crystal & space group & case & measured & method & remark & result \\
\hline
CsPo & Fm-3m & - & - & TASK & - & calculated band gap 0.00 eV \\
Ba$_2$CoPtN & P4/mmm & at 4 GPa & - & MACE-MPA-0 (machine-learned potential) & - & volume 21.8 Å³/atom \\
S (sulfur) & P3$_2$21 & uniaxially strained by +0.5% along [0001] & - & PET-OMat-S+D3(BJ) (machine-learned potential) & - & energy relative to the unstrained cell 0.218 meV/atom; uniaxial stress, positive in tension 0.617 GPa \\
Fe6PtPd & Fm-3m & - & - & PBEsol+DMFT & - & largest lasting moment of a d shell in the paramagnet 2.043 μB; largest instantaneous moment of a d shell 2.516 μB \\
Sb$_2$AsS$_2$ & C2/m & - & volume 24.04 Å³/atom (diffraction) & r2SCAN+D3(BJ) & - & volume 24.4 Å³/atom \\
HfV$_2$N & P4/nmm & - & - & r2SCAN-L & - & density of states within about 0.2 eV of the Fermi level 0.910 states/eV per atom \\
LiLaPt$_2$Al$_2$ & P$\bar{3}$m1 & - & - & r2SCAN & - & density of states within about 0.2 eV of the Fermi level 0.609 states/eV per atom \\
Ba$_3$Ti$_2$O$_7$ & Imm2 & - & - & HSE06 & - & calculated smallest direct gap 3.727 eV \\
CuPS$_3$ & P4$_2$/mnm & at 2 GPa & CuPS3 (P42/mnm) at ambient pressure: band gap 2.2 eV (298 K, UV-vis diffuse reflectance) & GLLB-SC & - & calculated smallest direct gap 2.805 eV \\
CdZnTe$_2$ & Pna2$_1$ & - & - & r2SCAN & - & calculated band gap 1.46 eV \\
TiCo$_6$Ge$_6$ & P6/mmm & -3% uniaxial deformation along [11$\bar{2}$0], cell otherwise fixed & - & r2SCAN & - & calculated band gap 0.00 eV \\
Sr$_2$N (strontium subnitride) & R$\bar{3}$m & at the lattice parameters of Ca$_2$N & - & rVV10 & without LO-TO splitting & top optical phonon 421 cm-1 \\